HfZrSe4 [#11] by PBE+D3(BJ) -> volume per atom 24 Å³ per atom
TiGe2O6 [#5], (001) face, film thickness 17.6 Å by PBE+U (remark: doubtful: it includes the strain energy of another functional's geometry) -> specific surface energy 0.4 J m⁻²
Be4TiV [#216], neutral beryllium monovacancy (v_Be), 24-atom cell, chemical potentials of the pure elements by PET-OMat-S (machine-learned potential) -> defect formation enthalpy ΔHf 2.2 eV
Ti2Nb2C3N [#139] by DFT-PBE (remark: doubtful: it includes the strain energy of another functional's geometry) -> energy relative to the composition-weighted average of TiNbN2 and TiNbC2 in their P4/mmm forms -6.637 meV atom⁻¹
AuAg [#59], (010) face, film thickness 8.1 Å by DFT-PBE (remark: doubtful: it includes the strain energy of another functional's geometry) -> specific surface energy 0.8 J m⁻²
W2AlN [#194], (10-10) face, film thickness 4.9 Å by DFT-PBE -> DOS within ~0.2 eV of EF 0.765 states/eV per atom
chalcopyrite copper aluminum disulfide [#122] by DFT-PBE -> volume per atom 19 Å³ per atom [measured: volume = 18.38 Å³/atom (diffraction)]
SiO2 [P6322], Bi substituting for Si, 1 in 12 by DFT (LDA) -> total spin moment per cell 1 μB, maximum atom-resolved spin moment 0.142 μB
vacancy-ordered double perovskite cesium tin(IV) iodide by DFT-PBE -> calculated widest gap in the density of states around EF 2.269 eV, calculated ε(lowest unoccupied) − ε(highest occupied) 0.259 eV
monoclinic AlGaO3 [#12] by DFT-PBEsol -> volume per atom 10 Å³ per atom
TiW4 [#12], (100) face, film thickness 12.8 Å by PW91 -> DOS within ~0.2 eV of EF 0.710 states/eV per atom
Ni2Al5 [R-3m], (11-20) surface, 7.1 Å film by EAM (force field) -> specific surface energy 1.4 J m⁻²
Fe4SbAs [#99], neutral arsenic self-interstitial (As_i), 24-atom cell, chemical potentials of the pure elements by MACE-MPA-0 (machine-learned potential) -> defect formation enthalpy ΔHf 0.4 eV
CuAl3 [#164], (10-10) face, film thickness 7.2 Å by DFT-PBE -> DOS within ~0.2 eV of EF 0.319 states/eV per atom
TiNbO4 [#65] by RPBE -> DOS within ~0.2 eV of EF 0.579 states/eV per atom
LaCoSi [#129], neutral interstitial hydrogen (H_i), periodic cell with 24 atoms by DFT-PBEsol (remark: doubtful) -> total spin moment per cell 1.748 μB